* Mg2K2Si2O7 in #162: HSE06 lattice parameter a 5.091 Å, lattice parameter c 6.588 Å, ρ_calc 3.312 g/cc, average nearest-neighbor distance 1.881 Å, shortest K nearest-neighbour distance 2.741 Å, longest center-to-vertex distance in the K coordination polyhedron 3.393 Å
* SnZrO4 in #65: r2SCAN volume per atom 12.5 A^3/atom
* Ga5PBi3Sb in #44: PET-OMat-S (machine-learned potential) frequency of the lowest Γ-point optical mode (negative values denote imaginary frequencies) 30.25 cm-1
* KAsF6 in #148, +3% axial strain in the [0001] direction: r2SCAN (remark: without LO-TO splitting) top zone-centre optical mode 677 cm-1 [lab value: unstrained KAsF6 (R-3): highest zone-centre phonon 703 cm⁻¹ (powder, infrared absorption)]
* AlGaPAs in #160, -3% axial strain in the [0001] direction: rSCAN E_strain 9.525 meV per atom, tension-positive uniaxial stress -4.663 GPa
* WFr2OCl5 in #107, ε_biax = +2% in the (001) plane: PBEsol frequency of the lowest Γ-point optical mode (negative values denote imaginary frequencies) 18.11 cm-1
* Zn2CaSr3 in #123: r2SCAN phonon resistivity ρph perpendicular to c at T = 300 K 29.78 micro-ohm cm, c-axis resistivity due to electron-phonon scattering at 300 K 39.13 micro-ohm cm, electron-phonon coupling constant λ 0.288, electronic mean free path at T = 300 K 6.810 nm
* PdHf2Te6 in #148: PBEsol formation energy from the elements -0.57 eV per atom
* high-temperature tetragonal NbPO5: r2SCAN volume per atom 12.1 A^3/atom [lab value: NbPO5 (P4/n): volume 11.97 Å³/atom (diffraction)]
* Pb4CdSTe4 in R3m, +3.6% shear strain between [11-20] and [1-100]: r2SCAN (remark: without LO-TO splitting) top zone-centre optical mode 194 cm-1
* Cs3SO4F in #215: PBEsol (remark: doubtful) harmonic mean of the directional hole effective masses 2.588 m0
* Sn2ZrSe6 in #148, same cell size and shape as TiSn2Se6: vdW-DF-cx average DOS within approximately ±0.2 eV of the Fermi level 0.353 states/eV per atom
* CuZnV2 in #99: PBEsol volume per atom 12.9 A^3/atom
* CdRhMg4 in #123: AM05 (remark: doubtful: it includes the strain energy of another functional's geometry) formation energy from the elements -0.20 eV per atom
* L12 InPt3 in #221: optB86b-vdW average DOS within approximately ±0.2 eV of the Fermi level 0.769 states/eV per atom, avg. Fermi velocity vF 3.917 10⁵ m/s
* V2NbHfN4 in #156: HSE06 calculated energy gap 0.00 eV
* SiO2 in #14, ε_biax = +1.5% in the (100) plane: r2SCAN (remark: doubtful: two programs disagree under PBEsol) lattice parameter a 8.648 Å
* NbTaTi2C4 in #47: r2SCAN lattice parameter a 3.118 Å, b 4.399 Å, lattice parameter c 6.239 Å, ρ_calc 8.105 g/cc, average nearest-neighbor distance 2.198 Å
* Hf3Se2 in #139, +1.5% axial strain along [110] at fixed cross-section: r2SCAN average DOS within approximately ±0.2 eV of the Fermi level 0.297 states/eV per atom
* ZrLiRbF6 in #149: PET-MAD-S 1.6 (machine-learned potential) (remark: without LO-TO splitting) top zone-centre optical mode 569 cm-1
* Mo3Nb2Ta in #10: rev-vdW-DF2 calculated energy gap 0.00 eV
* Ag7Ir in #225: HSE06 Poisson's ratio (Hill) 0.360, polycrystalline longitudinal sound velocity 3.716 km s⁻¹, speed of sound (shear waves, polycrystal) 1.739 km s⁻¹, ΘD (elastic) 226.7 K
* Li7O2Cl3 in I4/mmm: r2SCAN volume per atom 12.5 A^3/atom
* post-perovskite MgGeO3, ε_biax = -0.5% in the (100) plane: PBEsol volume per atom 9.1 A^3/atom [lab value: unstrained MgGeO3 (C2/c): volume 10.88 Å³/atom (293 K, diffraction)]